Calculated properties

We ran r2SCAN+rVV10 on Bi2Ga4S9 in P2_1/m (no spin) and found that its atomic volume is 21.0 Å³ per atom.
We ran r2SCAN on Bi3InS6 in R3m and found that its atomic volume is 26.3 Å³ per atom.
We ran r2SCAN+rVV10 on CdAsP in P41212 and found that its atomic volume is 24.9 Å³ per atom.
When Sr3AuZr4(AsO4)8 in P1 is calculated with PBEsol, the atomic volume is 15.0 Å³ per atom.
We ran r2SCAN+rVV10 on MnPdF6 in R-3 and found that its atomic volume is 11.8 Å³ per atom.
Measurements on OsSi (P213) find a volume of 13.22 Å³/atom (diffraction). We ran LDA on OsSi in Pm-3m and found that its atomic volume is 12.4 Å³ per atom.
When Th7Te12 in P-6 is calculated with r2SCAN+rVV10, the atomic volume is 31.1 Å³ per atom.
We ran r2SCAN on Sc4IrPt2 in R-3m and found that its atomic volume is 19.2 Å³ per atom.